DFT results

* NbCu2 (space group P6/mmm): MACE-MPA-0 (machine-learned potential) second-order elastic constant C44 35.48 GPa, Poisson's ratio (Hill) 0.351, speed of sound (longitudinal, polycrystalline) 5.474 km/s, transverse acoustic velocity v_T in polycrystalline form 2.622 km/s, Θ_D (elastic) 364.3 K
* Ga4HgAs4Te (space group #160): r²SCAN (remark: without LO-TO splitting) highest-frequency Γ mode without LO–TO splitting 263 1/cm
* 10H-silicon carbide (space group #156), ε_[0001] = -1%, uniaxial: mTASK calculated direct band gap 3.996 eV [lab value: unstrained SiC (3C, F-43m): smallest direct gap = 6.0 eV (298 K)]
* TaNO (space group I41md), -4.5% biaxial strain in the (001) plane: r²SCAN (remark: without LO-TO splitting) highest-frequency Γ mode without LO–TO splitting 821 1/cm [lab value: unstrained TaNO (P21/c): highest zone-centre phonon = 835 cm⁻¹ (powder, Raman at ambient conditions)]
* TaTi (space group #74): HSE06 near-Fermi-level density of states (DOS, window half-width ≈ 0.2 eV) 1.339 states/eV per atom, mean carrier speed at the Fermi energy 3.485 10⁵ m/s
* MgLu2 (space group #194): r2SCAN+SOC atomic volume 27.0 Å3/atom
* Ta3Mo (space group Immm): HSE03 calculated bandgap energy 0.00 eV
* ordered Rb0.5Li0.5Br (space group #129): r²SCAN formation energy per atom -1.95 eV per atom
* Cu6AgGe (space group #187): r²SCAN near-Fermi-level density of states (DOS, window half-width ≈ 0.2 eV) 0.284 states/eV per atom
* WCaSrBaO6 (space group #82): WC (remark: doubtful: it includes the strain energy of another functional's geometry) formation energy per atom -2.87 eV per atom
* Ag7Ir (space group #225): r2SCAN+rVV10 atomic volume 16.4 Å3/atom
* WOCl4 (space group I4): SOGGA calculated direct band gap 2.008 eV
* CdLiKO2 (space group #156): GGA-PBEsol second-order elastic constant C13 44.31 GPa, second-order elastic constant C33 118.7 GPa, second-order elastic constant C44 35.25 GPa, Poisson's ratio (Hill) 0.280, speed of sound (longitudinal, polycrystalline) 4.955 km/s, transverse acoustic velocity v_T in polycrystalline form 2.741 km/s
* Sc6Ni3RhCo2 (space group #71): SevenNet-l3i5 (machine-learned potential) atomic volume 15.8 Å3/atom
* Al3Ru2 (space group #139): LDA near-Fermi-level density of states (DOS, window half-width ≈ 0.2 eV) 0.274 states/eV per atom
* CdNa2I4 (space group #121): B3LYP+SOC calculated bandgap energy 4.07 eV
* Cs2GeCl5I (space group I4mm): r2SCAN+D3(BJ) lowest Γ-point phonon frequency excluding acoustic modes (imaginary reported as negative) 43.66 1/cm, ε_∞ (isotropic average) 3.183, orientationally averaged refractive index in the long-wavelength limit 1.784
* VZrHfN3 (space group #156): GGA-PBEsol (remark: not the ground state; doubtful) second-order elastic constant C33 449.6 GPa, second-order elastic constant C44 205.6 GPa, ħω_p (directional average) 5.727 eV, ω_p (basal plane) 5.700 eV, unscreened plasma frequency along c 5.780 eV, orientationally averaged ρλ figure of merit 8.424 10⁻¹⁶ Ω m²
* In6SbAs5 (space group #8): BEEF-vdW atomic volume 32.1 Å3/atom
* In4SrBa2O9 (space group #155): HSE06 calculated bandgap energy 3.08 eV
* InGaBAlSb4 (space group #6): PET-OMAD-S (machine-learned potential) Θ_D (elastic) 240.2 K
* Tl3TeBr (space group #12), +1.5% (100) biaxial strain: SevenNet-l3i5 (machine-learned potential) (remark: without LO-TO splitting) highest-frequency Γ mode without LO–TO splitting 91 1/cm
* Li2KSb (space group #166): GGA-PBEsol Θ_D (elastic) 253.6 K
* In4Al2ZnMgSr4 (space group #1): PET-OMat-S (machine-learned potential) formation energy per atom -0.35 eV per atom